According to r2SCAN meta-GGA, ScAuGa5 (P4/mmm) has a cell volume per atom of 18 Å³ per atom. At the r2SCAN meta-GGA level, Cu₂RhY₃ (P3̄m1, no. 164) shows a cell volume per atom of 20 Å³ per atom. According to r2SCAN meta-GGA, GaZn₂ZrHf (Amm2, no. 38) has a cell volume per atom of 17 Å³ per atom. At the r2SCAN meta-GGA level, Cu₅Pt₂Pd (I4/mmm, no. 139) shows a cell volume per atom of 13 Å³ per atom. At the r2SCAN+rVV10 level, PdRb₂HBr₆ (C2/m, no. 12) shows a cell volume per atom of 28 Å³ per atom. At the r2SCAN+rVV10 level, KNbOBr2Cl2 (C2) shows a cell volume per atom of 26 Å³ per atom. According to r2SCAN+rVV10, CuNpO₈Te₂ (P1̄, no. 2) has a cell volume per atom of 15 Å³ per atom. At the r2SCAN meta-GGA level, Ca3Au4Zn7 (C2/m) shows a cell volume per atom of 19 Å³ per atom. According to r2SCAN meta-GGA, CuPt₃Sc₂Si₄ (P4̄m2, no. 115) has a cell volume per atom of 16 Å³ per atom. At the r2SCAN meta-GGA level, Zn₅Ir₂ (C2/c, no. 15) shows a cell volume per atom of 14 Å³ per atom. According to r2SCAN meta-GGA, Zn₄Ni₂Sc (I4/mmm, no. 139) has a cell volume per atom of 14 Å³ per atom. At the r2SCAN meta-GGA level, SrLa2Ni (R3m) shows a cell volume per atom of 38 Å³ per atom. At the r2SCAN meta-GGA level, RuFeZr₂ (P4/mmm, no. 123) shows a cell volume per atom of 17 Å³ per atom. At the r2SCAN+U+rVV10 level, C₄H₆MnO₆ (P2₁2₁2₁, no. 19) shows a cell volume per atom of 9 Å³ per atom. When C4H6MnO6 (P212121) is measured, the volume is 9.54 Å³/atom (173 K, diffraction). At the r2SCAN+U level, Ru₄Cu₃O₁₂ (Im3̄, no. 204) shows a cell volume per atom of 10 Å³ per atom. At the r2SCAN meta-GGA level, Y3RuSi2 (Pnma) shows a cell volume per atom of 23 Å³ per atom. According to r2SCAN+U, Fe₅Bi₄SrO₁₅ (P1, no. 1) has a cell volume per atom of 13 Å³ per atom. According to r2SCAN+U, InMnF₃ (Pm3̄m, no. 221) has a cell volume per atom of 15 Å³ per atom. At the r2SCAN meta-GGA level, ordered Zr₀.₅Ti₀.₅O₂ (P2₁2₁2, no. 18) shows a cell volume per atom of 11 Å³ per atom. According to r2SCAN+U+rVV10, CuRb₂ICl₃ (Aea2, no. 41) has a cell volume per atom of 31 Å³ per atom. According to r2SCAN meta-GGA, Cr₄Hf₂Si₅ (Ibam, no. 72) has a cell volume per atom of 14 Å³ per atom. At the r2SCAN meta-GGA level, Au₃Ca₂Ge₂ (C2/m, no. 12) shows a cell volume per atom of 21 Å³ per atom. According to r2SCAN meta-GGA, CuSrRaO₃ (C2/m, no. 12) has a cell volume per atom of 16 Å³ per atom. At the r2SCAN meta-GGA level, PbAuPr (P6₃/mmc, no. 194) shows a cell volume per atom of 27 Å³ per atom. At the r2SCAN meta-GGA level, Np₅CeP₆ (C2/m, no. 12) shows a cell volume per atom of 24 Å³ per atom. According to r2SCAN+rVV10, AuIrBa₄Br₂ (P2/m, no. 10) has a cell volume per atom of 36 Å³ per atom. At the r2SCAN+rVV10 level, ScBiS₂ (P1, no. 1) shows a cell volume per atom of 25 Å³ per atom. According to r2SCAN meta-GGA, Al₃C (R3̄m, no. 166) has a cell volume per atom of 13 Å³ per atom. At the r2SCAN meta-GGA level, AlCu₄La₂Si₃ (P4̄m2, no. 115) shows a cell volume per atom of 17 Å³ per atom. At the r2SCAN+rVV10 level, Rb4ScU3S8 (R-3m) shows a cell volume per atom of 27 Å³ per atom. At the r2SCAN+rVV10 level, In₂PbNaBr₅ (Cmc2₁, no. 36) shows a cell volume per atom of 32 Å³ per atom. According to r2SCAN meta-GGA, In₃IrRh₂Mg₃ (P6̄2m, no. 189) has a cell volume per atom of 17 Å³ per atom.